DFT results

WC run on RhNi4Cu4 (#139), (001) slab, slab thickness = 5.3 Å (remark: doubtful: it includes the strain energy of another functional's geometry) finished: surface energy σ = 2.55 J/m2
r²SCAN run on CaAl2O4 (#11) finished: median energy of optical excitations = 12.95 eV
rev-vdW-DF2 run on HfNi2Si2 (#139), Pd-for-Si substitution (Pd_Si), x_Pd = 10% finished: DOS within ~0.4 eV of E_F = 0.608 states/eV per atom
DFT-LDA run on Nb4AlC3 (P63/mmc) finished: DOS within ~0.4 eV of E_F = 0.320 states/eV per atom
PET-OMAD-S (machine-learned potential) run on ordered Sc2Sn0.25Ge0.75Se (#166) finished: E_f = -1.26 eV/atom
r2SCAN+rVV10 run on MgPtPdGe (#216), (110) slab, slab thickness = 8.8 Å (remark: doubtful: it includes the strain energy of another functional's geometry) finished: surface energy σ = 1.05 J/m2
vdW-DF-C09 run on Co4Ni (#87), (110) slab, slab thickness = 11.6 Å finished: work function Φ = 3.97 eV
r²SCAN run on Rb3O4F (#139), (100) slab, slab thickness = 8.1 Å finished: surface energy σ = 0.32 J/m2
HISS run on Hf2TiSnS8 (#156), neutral Sn-on-Hf antisite (Sn_Hf) (site 2 of 2), 36-atom supercell finished: computed widest DOS gap near the Fermi level E_F = 1.536 eV, computed energy separation between the highest filled and lowest empty states = 1.536 eV
r2SCAN+rVV10 run on LiTi3O6 (R3), neutral Ti vacancy (site 3 of 3), 40-atom cell, from the pure elements (remark: doubtful: it includes the strain energy of another functional's geometry) finished: formation energy E_f = 3.55 eV
r²SCAN run on FePb2C6N6 (#147), isolated sheet, 1L finished: computed E_g (direct) = 3.918 eV
r²SCAN run on RuCoGa2 (#225), (110) slab, slab thickness = 4.1 Å finished: DOS within ~0.2 eV of E_F = 0.570 states/eV per atom, spin polarization near the Fermi level = -31.40 %, maximum site-projected spin moment = 1.846 Bohr magnetons
GGA-PBEsol run on MgHg2SSe2 (#36), (110) slab, slab thickness = 12.6 Å finished: computed E_g (direct) = 1.168 eV
HSE run on SrGa2Te4 (#66), Ba-for-Sr substitution (Ba_Sr), substituted fraction x = 1/4 finished: ΔE_sub = -0.41 eV
GGA-PBEsol run on AgTlS2 (#12) finished: cell length a = 6.680 Å, b-axis lattice constant = 3.845 Å, c-axis lattice parameter = 6.593 Å, crystal density = 7.855 g/cc, ⟨d_NN⟩ = 2.661 Å, average distance between Ag and its 6 nearest neighbours = 2.640 Å
GGA-PBEsol run on ScInGaN3 (#156), Cd-for-Sc substitution (Cd_Sc) (site 2 of 2), substituted fraction x = 1/6 (remark: doubtful) finished: total spin magnetic moment of the cell = 0.331 Bohr magnetons, maximum site-projected spin moment = 0.071 Bohr magnetons
HSE run on Ir2CoZn (#160), (11-20) slab, slab thickness = 4.0 Å finished: DOS within ~0.2 eV of E_F = 0.282 states/eV per atom, spin polarization near the Fermi level = -27.75 %, maximum site-projected spin moment = 2.341 Bohr magnetons
optB88-vdW run on Sc3Ga2N5, (001) film, about 8 Å thick ({110} on the underlying cubic axes), with As for the outermost N finished: work function Φ = 4.72 eV
HSE run on MgTe (Pmmn), (010) surface, 21.0 Å film finished: computed E_g (direct) = 3.206 eV [observed: bulk MgTe (F-43m): band gap 3.5 eV (quoted in the Experimental column of Table 1)]
HSE run on Li2Cu2TeO6 (#12), neutral Cu vacancy defect (Vac_Cu), 33-atom supercell finished: total spin magnetic moment of the cell = 1 Bohr magnetons, maximum site-projected spin moment = 0.746 Bohr magnetons
HISS+SOC run on ordered AlP0.8Sb0.2 (#82) finished: computed E_g (direct) = 2.623 eV, m_h* (harmonic average over directions) = 0.408 m₀
r²SCAN run on Y2Ru3CoSi4 (#115), neutral Y self-interstitial (Y_i), 30-atom supercell finished: DOS within ~0.4 eV of E_F = 0.419 states/eV per atom
r²SCAN run on Hf3Zr2C4N (#166), S-for-N substitution (S_N), substituted fraction x = 1/4 finished: DOS within ~0.4 eV of E_F = 0.188 states/eV per atom
DFT-LDA run on Li2O (#136), (110) slab, slab thickness = 9.1 Å finished: EA = 1.33 eV